DFT results

[DFT (LDA)] MnFePtNi [Pmmm], -1.5% uniaxial strain along [100]: net magnetic moment μ = 1.72 μB per atom
[PBE+D3(BJ)] VReSe₄ [P-6m2]: DOS within ~0.2 eV of E_F = 0.784 states/eV per atom, spin polarisation of the electronic states near the Fermi level = -4.72 %, maximum atom-resolved spin moment = 0.476 Bohr magnetons
[SevenNet-0 (machine-learned potential)] Ti₄TaCN₄ [Imm2]: heat of formation = -1.51 eV per atom
[DFT-PBE] ordered In₀.₅Ga₀.₅P [P3m1]: G_Hill = 37.89 GPa, Young's modulus (Voigt–Reuss–Hill average) = 95.23 GPa, elastic stiffness constant C11 = 117.3 GPa, elastic stiffness constant C12 = 41.89 GPa, elastic stiffness constant C13 = 30.85 GPa
[DFT-PBEsol] CoRhAs [P-62m], at 4 GPa: DOS within ~0.2 eV of E_F = 1.184 states/eV per atom, spin polarisation of the electronic states near the Fermi level = -85.73 %, maximum atom-resolved spin moment = 1.076 Bohr magnetons
[TPSS] platinum (Pt): DOS within ~0.2 eV of E_F = 1.833 states/eV per atom, ⟨v_F⟩ = 4.180 10⁵ m/s, G_Hill = 63.17 GPa, Young's modulus (Voigt–Reuss–Hill average) = 175.9 GPa, elastic stiffness constant C11 = 335.9 GPa, elastic stiffness constant C12 = 241.4 GPa; vs observed: shear modulus = 60.9 GPa (fcc, 298 K, annealed), Young's modulus = 170 GPa (fcc, 293 K), C11 = 347 GPa (fcc), C12 = 250.7 GPa (single crystal, 300 K)
[SevenNet-l3i5 (machine-learned potential)] CaCu5-type YCo₅: cell volume per atom = 13.9 A^3/atom; vs observed: volume = 14.02 Å³/atom (diffraction)
[PET-OMat-S (machine-learned potential)] W2Ru [P-3m1]: frequency of the lowest Γ-point optical mode (negative values denote imaginary frequencies) = 88.04 cm^-1
[DFT (LDA)] cesium telluride (Cs₂Te) [Fm-3m]: G_Hill = 3.99 GPa, Young's modulus (Voigt–Reuss–Hill average) = 10.88 GPa, elastic stiffness constant C11 = 19.47 GPa, elastic stiffness constant C12 = 10.44 GPa, elastic stiffness constant C44 = 3.67 GPa
[DFT-PBEsol] RuCo₂Ni₂Si₁₀ [R3m]: cell volume per atom = 13.1 A^3/atom
[Tersoff (force field)] ordered Ge₀.₂₅Si₀.₇₅ [R3m], -1.2% uniaxial strain parallel to [0001]: strain energy = 1.531 meV atom⁻¹, uniaxial tensile stress (negative in compression) = -1.990 GPa
[DFT-PBEsol] Si₇C₃Ge₄ [Imm2], at a pressure of 5 GPa: unit-cell edge length a = 3.476 Å, b lattice parameter = 3.482 Å, lattice parameter c = 35.09 Å, mass density = 4.090 g/cm^3, average distance from each atom to its closest neighbor = 2.106 Å, shortest Ge–X distance (X in the first shell) = 2.274 Å
[DFT-PBEsol] Sb₂Ga₂PAs₃ [R3m]: cell volume per atom = 26.3 A^3/atom
[DFT (LDA)] pyrochlore indium germanate, biaxially strained by +1% in the (001) plane: cell volume per atom = 10.4 A^3/atom; vs observed: unstrained In2Ge2O7 (C2/m): volume = 12.73 Å³/atom (300 K, diffraction)
[SevenNet-l3i5+D3(BJ) (machine-learned potential)] HfSnS₂Se₂ [P3m1], -1.5% uniaxial strain parallel to [11-20]: frequency of the lowest Γ-point optical mode (negative values denote imaginary frequencies) = 19.48 cm^-1
[DFT-PBEsol] Sr2HfTiO6 [P4/mmm], +2% uniaxial strain along [100]: hole conductivity effective mass (directional harmonic mean) = 1.241 mₑ, strain energy = 3.930 meV atom⁻¹, uniaxial tensile stress (negative in compression) = 5.121 GPa
[DFT-PBEsol] Au2HgSiTe4 [I-42m]: elastic stiffness constant C44 = 24.30 GPa, Voigt-Reuss-Hill Poisson ratio ν_VRH = 0.369, polycrystalline longitudinal elastic wave velocity v_l = 3.120 km s⁻¹, v_t (polycrystal) = 1.421 km s⁻¹, Debye temperature from elastic constants = 153.0 K
[rev-vdW-DF2] Ge₂SbGaTe₅ [P3m1], biaxially strained by +1.2% in the (0001) plane: strain perpendicular to the (0001) plane = -1.428 %
[PBE+U+D3] CsAuO [Cmcm] (remark: without LO-TO splitting): top zone-centre optical mode = 501 cm^-1
[HSE03] InAlN2 [Pmn21], at 3 GPa: computed E_g (direct) = 1.925 eV; vs observed: Al0.5In0.5N (alloy, wurtzite, P63mc): optical gap = 2.56 eV (film, sputtered on sapphire, degenerate n-type 10^20-10^21 cm-3, Burstein-Moss shifted)
[DFT-PBE] AuCu₃In₂ [P-6m2]: DOS within ~0.2 eV of E_F = 0.209 states/eV per atom
[DFT-PBEsol] rock-salt lanthanum nitride [Fm-3m], biaxially strained by +3% in the (001) plane: cell volume per atom = 18.8 A^3/atom; vs observed: unstrained LaN (Fm-3m): volume = 18.62 Å³/atom (diffraction)
[DFT-PBEsol] Mo₂IrCu [Pmm2], at a pressure of 2 GPa: unit-cell edge length a = 2.699 Å, b lattice parameter = 4.349 Å, lattice parameter c = 4.747 Å, mass density = 13.34 g/cm^3, average distance from each atom to its closest neighbor = 2.673 Å, shortest Ir–X distance (X in the first shell) = 2.662 Å
[DFT-PBEsol] InNbO₂Te₂ [P2₁], +2% uniaxial strain parallel to [001]: strain energy = 1.430 meV atom⁻¹, uniaxial tensile stress (negative in compression) = 1.245 GPa
[DFT (LDA)] molybdenum diselenide (MoSe₂), freestanding sheet: average distance from each atom to its closest neighbor = 2.507 Å, separation of the outermost nuclei along the surface normal = 3.707 Å, unit-cell edge length a = 3.202 Å, b lattice parameter = 5.841 Å, ⟨d⟩ from the Mo site to its 8 NNs = 2.587 Å
[DFT (r2SCAN)] SrAl₂ZrO₆ [I-42m]: mass density = 5.386 g/cm^3, average distance from each atom to its closest neighbor = 1.978 Å, unit-cell edge length a = 5.204 Å, lattice parameter c = 7.487 Å, ⟨d⟩ from the Zr site to its 4 NNs = 2.128 Å
[optB88-vdW] WMo3Te8 [Imm2], -3.6% biaxial strain in the (001) plane, other dimensions held: hole conductivity effective mass (directional harmonic mean) = 0.619 mₑ
[DFT-PBE] Mg₂CdIn₂SiO₈ [Cm] (remark: doubtful): hole conductivity effective mass (directional harmonic mean) = 2.439 mₑ
[SevenNet-0+D3(BJ) (machine-learned potential)] MgZnGa4O8 [F-43m]: heat of formation = -2.06 eV per atom
[WC] palladium (Pd): DOS within ~0.2 eV of E_F = 2.152 states/eV per atom, ⟨v_F⟩ = 2.923 10⁵ m/s
[DFT (LDA)] Hf₂Zr₂C₃N [R-3m], biaxially strained by -2.4% in the (0001) plane: DOS within ~0.2 eV of E_F = 0.184 states/eV per atom
[PET-OMAD-S (machine-learned potential)] alpha-bismuth: elastic stiffness constant C44 = 16.78 GPa, Voigt-Reuss-Hill Poisson ratio ν_VRH = 0.316, polycrystalline longitudinal elastic wave velocity v_l = 2.300 km s⁻¹, v_t (polycrystal) = 1.193 km s⁻¹, Debye temperature from elastic constants = 122.2 K; vs observed: C44 = 11.3 GPa (single crystal, 293 K, ultrasonic), Poisson's ratio = 0.33 (293 K, isotropic solid), longitudinal speed of sound = 2200 m/s (polycrystal), transverse speed of sound = 1.1 km/s (293 K, isotropic solid), Debye temperature = 120 K (approximate value)